First-principles data

In5PAs3Sb (space group Cm, monoclinic) by PBE0 → calculated widest gap near the Fermi level 0.765 eV, calculated gap between filled and empty levels 0.765 eV
B2 CsCl, (110) surface, d_slab = 17.2 Å by PET-OMat-S (machine-learned potential) → surface energy 0.1 J/m²
ReWMo2P4I4 (space group Pm) by r²SCAN+D3(BJ) (remark: doubtful: the cell and its end members may not have kept one structure) → energy of mixing from WMoP2I2 and ReMoP2I2 in the Pmc21 structure -0.285 meV/atom
TiSnSi2O8 (space group Pm, monoclinic) by GW (G₀W₀@PBE) → calculated band gap 3.5 eV
Li4TaNb3O12 (space group R3, rhombohedral) by PBEsol → formation energy -2.7 eV per atom
β-Lu2Si2O7, (110) surface, d_slab = 5.3 Å by revPBE → ionization potential 6.1 eV
WMoSi4, film, in (100) orientation,, ~9 Å thick ({110} of the parent tetragonal lattice), outermost Mo replaced by V by r2SCAN (remark: doubtful) → work function 4.2 eV
HfTiN (space group Pmn21, orthorhombic), (100) surface, d_slab = 6.3 Å by PBE+rVV10L → work function 3.3 eV
Ta6CN5 (space group Amm2, orthorhombic) by MACE-MPA-0 (machine-learned potential) → lowest optical phonon at the zone centre (negative if imaginary) 45.30 cm⁻¹
TaS2 (space group R-3m), sheet, 1 layer by PBE+D3(BJ) → cleavage energy 0.5 J/m²
In2NP (space group Pmc21, orthorhombic), (110) surface, d_slab = 16.6 Å by r²SCAN+D4 → ionization potential 5.4 eV
crednerite CuMnO2 by PBEsol (remark: not the ground state) → lattice constant a 5.545 Å, lattice constant b 2.872 Å, lattice constant c 5.832 Å [observed: a = 5.592, b = 2.883, c = 5.892 Å (on the paper's own axes)]
HInO2 (space group Pmn21, orthorhombic), (100) surface, d_slab = 9.8 Å by PBE0@PBE → ionization potential 8.2 eV
CdI2-type SnSe2, two-dimensional (2D) nanosheet, 2-layer stack by HSE06@PBE → calculated band gap 1.2 eV [observed: bulk SnSe2 (P-3m1): band gap = 1.02 eV]
InGaN2 (space group P3m1, trigonal) by PBE → volume 14 Å³ per atom
MoFe2B4 (space group Immm, orthorhombic) by optB86b-vdW → density of states within about 0.2 eV of the Fermi level 0.542 states/eV per atom, spin polarisation near the Fermi level -61.00 %, largest spin moment on one atom 0.708 μB